compound & symmetry & case & method & result & experiment \\
\hline
rutile-type zirconium dioxide & - & - & HSE06@PBE & theoretical width of the largest electronic gap close to E$_{F}$ 5.606 eV; theoretical gap between the highest occupied and lowest unoccupied levels 5.606 eV & ZrO2 (phase not stated): band gap 5.8 eV (indirect) \\
AlGaInSb$_{3}$ & Pmm2, no. 25 & Se$_{\mathrm{Sb}}$ center (site 4 of 6), 1 in 12 & GGA-PBEsol & a-axis length 4.430 Å; cell parameter along the b axis 4.450 Å; unit cell dimension c 18.56 Å; average nearest-neighbor distance at the 4-coordinate dopant site 2.592 Å; volume change per atom -0.874 % & - \\
AlB$_{3}$P$_{2}$As$_{2}$ & R3m, no. 160 & Se$_{\mathrm{As}}$ center (3-fold site), 1 in 8 & SevenNet-l3i5 (machine-learned potential) & ΔE$_{sub}$ -0.08 eV & - \\
(11$\bar{2}$0)-oriented Al$_{2}$Ga$_{2}$SbAs$_{3}$ surface & R3m, no. 160 & 4.1 Å film & GGA-PBE & electron affinity 3.62 eV & - \\
NaCsH$_{2}$O$_{2}$ & Pm, no. 6 & neutral Vac$_{\mathrm{O}}$ center (6-fold site), 48-atom cell, from the pure elements & SevenNet-0 (machine-learned potential) & E$_{f}$ 3.64 eV & - \\
SnSi$_{7}$C$_{6}$Ge$_{2}$ & Pm, no. 6 & neutral Sn$_{\mathrm{Si}}$ center (site 7 of 7), 32-atom cell & GGA-PBEsol & density of states within about 0.4 eV of the Fermi energy 0.120 states/eV per atom & - \\
GaAlN2 & R3m & neutral N vacancy (next to 3 Al and 1 Ga), 28-atom cell & r²SCAN & net magnetic moment of the simulation cell (spin only) 1 μ_B; highest spin magnetic moment among all atomic sites 0.069 μ_B & - \\
HfO$_{2}$ (hafnia) & Pca2$_{1}$, no. 29 & - & HSE06@PBE & theoretical smallest valence-to-conduction band gap at the same k-point 6.585 eV & HfO2 (monoclinic, P21/c): smallest direct gap 5.61 eV (powder, 300 K, diffuse reflectance) \\